Calculated properties

Task: estimate the HSE06@PBE result for BiKO6Sn2 (Amm2).
Answer: calculated band gap Eg 2.56 eV

Q: What does PBEsol give for AgCoSn2 (P-3m1)?
A: The calculated band gap Eg is 0.00 eV.

Q: What does HSE03 give for Mg2Zn3O5 (Imm2)?
A: The calculated band gap Eg is 2.88 eV.
In the lab, Zn0.6Mg0.4O (alloy, wurtzite, P63mc) shows an optical gap of 4.35 eV (film, 298 K, direct-gap plot, excitonic edge, barrier layer, optical transmittance).

Q: What does r2SCAN+rVV10 give for CCr2Ga MAX phase?
A: The calculated band gap Eg is 0.00 eV.
As measured, it has a band gap of 0 eV (Cr2AlC type, a metal, no gap).

Task: estimate the GW (G0W0 from PBE) result for O8Ti3Zr (P2/m) (-3% biaxial strain in the (010) plane).
Answer: calculated band gap Eg 3.45 eV

Task: estimate the PBE result for Br2ClCsPb (P4/mmm) (-1.5% uniaxial strain along [100]).
Answer: calculated band gap Eg 1.61 eV
Measurements on unstrained Br2ClCsPb (phase not stated) find a band gap of 2.57 eV (polycrystal).

Q: What does GLLB-SC give for a sheet of HfSe2 (+4% biaxial strain in its plane)?
A: The calculated band gap Eg is 1.93 eV.

Task: estimate the HSE06@PBE result for MgZnO2 (P-4m2) (-2% biaxial strain in the (001) plane).
Answer: calculated band gap Eg 3.60 eV
In the lab, Mg0.5Zn0.5O (alloy) shows a band gap of 4.5 eV (film).

Task: estimate the PBEsol result for AuCu3Sn4 (Pmma) (+2% biaxial strain in the (001) plane, other dimensions held).
Answer: calculated band gap Eg 0.00 eV

Q: What does PBE give for B3 AlP?
A: The calculated band gap Eg is 1.59 eV.
When AlP (F-43m) is measured, the band gap is 2.43 eV (zincblende, 300 K, indirect).

Task: estimate the AM05 result for Mo4S3Se4Te (Pm).
Answer: calculated band gap Eg 0.50 eV

Q: What does GW (G0W0 from PBEsol) give for InSSbTe2 (R3m)?
A: The calculated band gap Eg is 0.32 eV.

Task: estimate the LDA result for In2ScGa2AlN6 (Cm).
Answer: calculated band gap Eg 1.35 eV

Task: estimate the PBE result for CuS (Fm-3m) (on the lattice of CuSe).
Answer: calculated band gap Eg 0.00 eV

Task: estimate the optB88-vdW result for Y2CdSe4 (P3m1) (at 1.5 GPa).
Answer: calculated band gap Eg 0.30 eV

Task: estimate the TASK result for Ga2AlN3 (I-4m2) (+1.5% shear strain between [100] and [001]).
Answer: calculated band gap Eg 3.68 eV
Measurements on Ga2AlN3 (alloy, P63mc) find a band gap of 4.09 eV (film, photoluminescence peak).